PET-OMat-S (machine-learned potential) predicts that ZrSiO4 (space group I41/amd) (+1.5% uniaxial strain along [001]) has a ΔE vs. the undeformed cell of 2.580 meV/atom and a uniaxial normal stress (compression negative) of 4.848 GPa.
SevenNet-0 (machine-learned potential) gives the indium gallium phosphide In2GaP3 (space group Imm2, No. 44) a mean atomic volume of 24.4 A^3/atom.
r2SCAN gives the lead tin titanium oxide Pb2SnTiO6 (space group Pmm2, No. 25) a hole eff. mass (directional harmonic avg.) of 0.642 m_0.
MACE-MPA-0 (machine-learned potential) gives the tantalum tungsten carbide Ta3W2C5 (space group R-3m, No. 166) (pressurized to 4 GPa) a mean atomic volume of 10.8 A^3/atom.
MACE-MPA-0 (machine-learned potential) predicts that C3Ge2Si3Sn2 (space group R3m, No. 160) ((0001) in-plane biaxial strain of +1.6%) has a mean atomic volume of 17.5 A^3/atom.
PBE gives GeO8Si2Zr (space group P2/m, No. 10) an electron band mass of 0.67 m_0.
PBE gives Pb3Zr2TiO9 (space group Amm2) (-1.5% biaxial strain in the (001) plane, other dimensions held) a ΔE vs. the undeformed cell of 7.001 meV/atom and a mean in-plane stress σ∥ (positive = tensile) of -5.136 GPa.
vdW-DF-cx predicts that the titanium tantalum vanadium silicide TiTaVSi6 (space group P2, No. 3) (+1% uniaxial strain parallel to [010]) has a calculated band gap of 0.00 eV.
PBE predicts that O6SbScZn2 (space group Fm-3m, No. 225) has a mean atomic volume of 12.7 A^3/atom.
PBEsol gives Sn5C4Ge (space group R3m) (at 20 GPa) an electronic density of states near the Fermi level (within about 0.2 eV) of 0.176 states/eV per atom.
r2SCAN predicts that rock-salt ClLi (space group Fm-3m, No. 225) has a mean atomic volume of 16.5 A^3/atom. Experiment gives it a volume of 17.00 Å³/atom (diffraction).
PW91 predicts that W2CoNi (space group Pmmm) (+2.25% biaxial strain in the (001) plane) has an electronic density of states near the Fermi level (within about 0.2 eV) of 0.764 states/eV per atom and a ⟨vF⟩ of 3.610 10⁵ m/s.
r2SCAN gives ZrBeSi (space group P63/mmc) (+0.75% biaxial strain in the (10-10) plane) a calculated band gap of 0.00 eV.
Stillinger-Weber (force field) gives zinc-blende SeZn (space group F-43m, No. 216) a mean atomic volume of 22.8 A^3/atom. When it is measured, the volume is 22.76 Å³/atom (diffraction).
PBE+D3(BJ) predicts that AsIn4P3 (space group Cm, No. 8) ((010) in-plane biaxial strain of -1%) has a calculated band gap of 0.39 eV.
PBE0@PBE gives GeSi7 (space group Pm, No. 6) (applied [010]–[100] shear of +4.5%) a calculated lowest direct bandgap of 1.492 eV.